Computed values

## monoclinic YScAl$_{4}$N$_{6}$ [Cm, no. 8]
DFT (PBE) results
electron band mass: 0.42 m_0

## wurtzite cadmium(II) selenide(10$\bar{1}$0) surface [P6$_{3}$mc, no. 186], 7.6 Å slab
PBE+D3(BJ) results
VBM depth below vacuum: 5.72 eV
measured: CdSe (wurtzite, P63mc): ionisation energy = 6.62 eV (photothreshold)

## monoclinic BiSbSeTe$_{2}$ [Pm, no. 6], two-dimensional (2D) nanosheet, 2 ML
DFT (r2SCAN) results
remark: doubtful
electron affinity χ: 4.39 eV

## Rb2LiAu3 [P-3m1]
DFT (PBE) results
aggregate shear-wave velocity V$_{S}$: 1.126 km s⁻¹
Debye temperature from elastic constants: 115.7 K

## orthorhombic Sb$_{2}$S$_{2}$BrI [Pmn2$_{1}$, no. 31]
PBEsol+D3 results
electron band mass: 0.37 m_0

## D022-TiGa$_{3}$(100) surface, 7.5 Å slab
DFT-LDA results
DOS within ~0.2 eV of E$_{F}$: 0.727 states/eV per atom

## Ge5STe4 [Cm], (010) surface, 4.1 Å film
HSE06@PBE results
VBM depth below vacuum: 4.65 eV

## Sc2TaNbN4 [P-6m2]
DFT (PBE) results
bulk elastic modulus: 268 GPa

## C49 hafnium disilicide(001) surface, 9.1 Å slab
PET-MAD-S 1.6 (machine-learned potential) results
surface energy: 1.78 J/m^2

## monoclinic Ga$_{2}$Al$_{3}$P$_{3}$As$_{2}$(010) surface [Cm, no. 8], 5.9 Å slab
DFT (PBE) results
remark: doubtful: it includes the strain energy of another functional's geometry
surface energy: 0.83 J/m^2

## Sc2TaNbO8 [Cm]
DFT (r2SCAN) results
average distance d$_{avg}$ from Ta to the 6 nearest atoms: 1.991 Å
average distance d$_{avg}$ from Nb to the 6 nearest atoms: 1.993 Å

## cubic AlB$_{3}$N$_{4}$ [P$\bar{4}$3m, no. 215]
DFT (r2SCAN) results
highest Γ-point phonon frequency of the simulation cell: 1042 cm^-1
energy of mixing ΔE$_{mix}$ (reference states: BN and AlN, both in space group F$\bar{4}$3m): 306.9 meV/atom

## orthorhombic AlB$_{2}$P$_{3}$ [Cmc2$_{1}$, no. 36], Ge$_\text{Al}$ center, 1 in every 12 substituted
DFT (PBE) results
computed largest eigenvalue gap in the neighborhood of the Fermi level: 0.839 eV
computed HOMO-LUMO gap: 0.000 eV

## FeB-type lanthanum monosilicide
DFT-LDA results
DOS within ~0.2 eV of E$_{F}$: 0.867 states/eV per atom

## tetragonal Ti$_{2}$HfCN$_{2}$ [I4/mmm, no. 139]
DFT (PBE) results
E$_{f}$: -1.43 eV per atom

## CsKCl2 [P4/mmm]
PW91 results
V/N: 38.8 Å³ per atom

## SnGeSi4 [Imm2], (100) surface, 8.1 Å film, hydrogen-capped
HSE06@PBE results
computed E$_{g}$: 1.58 eV

## fluorite cadmium difluoride(111) surface, 15.9 Å slab
DFT (PBEsol) results
remark: doubtful: it includes the strain energy of another functional's geometry
surface energy: 0.62 J/m^2

## Hf3Zr2N5 [R-3m], neutral N vacancy (next to 6 Zr), 30-atom cell
DFT (PBE) results
DOS within ~0.4 eV of E$_{F}$: 0.322 states/eV per atom

## trigonal Y$_{3}$Sc$_{2}$AlN$_{6}$ [P3m1, no. 156], Pb$_\text{Sc}$ center (site 2 of 2), 1 in every 6 substituted
DFT (PBE) results
unit-cell edge length a: 3.326 Å
unit cell dimension c: 16.10 Å
avg. dopant–NN distance (6 neighbors): 2.461 Å
per-atom volume change ΔV/V$_{0}$: 1.953 %

## 2H-tantalum disulphide
rev-vdW-DF2 results
V/N: 19.2 Å³ per atom
measured: volume = 19.18 Å³/atom (diffraction)

## TaSiAs [P4/nmm], (100) surface, 8.7 Å film
DFT-LDA results
remark: doubtful: it includes the strain energy of another functional's geometry
surface energy: 2.22 J/m^2

## w-indium mononitride(11$\bar{2}$0) surface, 5.4 Å slab
DFT (PBE) results
surface energy: 1.31 J/m^2

## rhombohedral Li$_{2}$TaNbO$_{6}$ [R3, no. 146]
MACE-MPA-0 (machine-learned potential) results
V/N: 11.0 Å³ per atom

## bcc indium metal(001) surface, 5.6 Å slab
DFT-LDA results
remark: doubtful: it includes the strain energy of another functional's geometry
surface energy: 0.64 J/m^2
measured: In (phase not stated): mean surface energy = 0.674 J/m² (high temperature, printed temperature unit doubtful)

## monoclinic YSc$_{4}$N$_{5}$ [C2/m, no. 12], V$_\text{Sc}^{×}$ center (site 1 of 2), 30-site supercell
DFT (r2SCAN) results
average nearest-neighbor outward relaxation at the defect site: 0.173 Å
maximum host-atom displacement Δr$_{max}$: 0.211 Å

## TaNb3V2C6 [C2/m], (100) surface, 4.6 Å film
DFT-LDA results
remark: doubtful: it includes the strain energy of another functional's geometry
surface energy: 3.66 J/m^2

## cubic IrO$_{2}$ (iridium(IV) oxide) [Pa$\bar{3}$, no. 205], (001) surface, 12.2 Å slab
DFT (PBE) results
work function: 5.51 eV

## orthorhombic GeAsSe [Pnna, no. 52], two-dimensional (2D) nanosheet, 2 ML
HSE06@PBE results
computed E$_{g}$: 2.58 eV

## TaPtS3Se, sheet
DFT-LDA results
computed E$_{g}$: 0.00 eV

## monoclinic Hf$_{3}$Zr$_{3}$N$_{4}$O$_{6}$ [Cm, no. 8], Si$_\text{N}$ center (site 4 of 4), 1 in every 8 substituted
DFT (PBE) results
unit-cell edge length a: 10.63 Å
lattice parameter b: 4.056 Å
unit cell dimension c: 10.71 Å
per-atom volume change ΔV/V$_{0}$: 0.601 %

## trigonal SnSSe [P$\bar{3}$m1, no. 164], two-dimensional (2D) nanosheet, 1L
PBE+D3(BJ) results
remark: doubtful
VBM depth below vacuum: 6.28 eV